Simulation summary

Q: What does PET-OMAD-S (machine-learned potential) give for Hf$_2$Zr$_2$Si$_4$Se$_3$S (I4mm, tetragonal)?
A: The heat of formation is -1.17 eV/atom.

Task: estimate the LDA result for Sr2Pb2BiAs2Cl3 (Cm) (remark: doubtful: it includes the strain energy of another functional's geometry).
Answer: heat of formation -1.13 eV/atom

Task: estimate the GGA-PBEsol result for Hf$_3$VO$_8$ (C2/m, monoclinic).
Answer: heat of formation -3.24 eV/atom

Task: estimate the LDA result for FePtNi$_6$ (Fm$\bar{3}$m, cubic) (remark: doubtful: it includes the strain energy of another functional's geometry).
Answer: heat of formation -0.03 eV/atom

Task: estimate the PET-OMAD-S (machine-learned potential) result for CsBSe3 (P21/c).
Answer: heat of formation -0.58 eV/atom

Q: What does r2SCAN+rVV10 give for GeBi$_2$S$_2$Te$_2$ (R3m, rhombohedral) (remark: doubtful: it includes the strain energy of another functional's geometry)?
A: The heat of formation is -0.29 eV/atom.

Q: What does PET-OMAD-S (machine-learned potential) give for TiGeSi (Fdd2, orthorhombic)?
A: The heat of formation is -0.58 eV/atom.

Task: estimate the GGA-PBE result for ordered Zr$_{0.5}$Ti$_{0.5}$Si (Pmn2$_1$, orthorhombic) (remark: doubtful: it includes the strain energy of another functional's geometry).
Answer: heat of formation -0.84 eV/atom

Q: What does GGA-PBEsol give for D022 VPt$_3$?
A: The heat of formation is -0.46 eV/atom.
In the lab, VPt3 (I4/mmm) shows a formation enthalpy of -110 kJ/mol (direct synthesis calorimetry at 1473 K).

Task: estimate the revPBE result for a sheet of WMoAs2I2 (remark: doubtful: it includes the strain energy of another functional's geometry).
Answer: heat of formation 0.21 eV/atom

Task: estimate the GGA-PBEsol result for MgMnN$_2$ (I$\bar{4}$2d, tetragonal) (remark: doubtful).
Answer: heat of formation -0.58 eV/atom

Task: estimate the PET-OMat-S (machine-learned potential) result for IrCoGeSi (P2$_1$, monoclinic).
Answer: heat of formation -0.36 eV/atom

Task: estimate the LDA result for ordered InAs$_{0.25}$P$_{0.75}$ (P$\bar{4}$3m, cubic) (remark: doubtful: it includes the strain energy of another functional's geometry).
Answer: heat of formation -0.18 eV/atom

Q: What does r²SCAN give for Ba$_4$HfSnPb$_2$O$_{12}$ (I4/mmm, tetragonal) (remark: doubtful: it includes the strain energy of another functional's geometry)?
A: The heat of formation is -2.52 eV/atom.

Task: estimate the GGA-PBEsol result for SrPb$_2$F$_6$ (P$\bar{3}$m1, trigonal).
Answer: heat of formation -2.88 eV/atom

Task: estimate the r²SCAN result for PtGeSb$_2$Te$_5$ (P3m1, trigonal) (remark: doubtful: it includes the strain energy of another functional's geometry).
Answer: heat of formation -0.08 eV/atom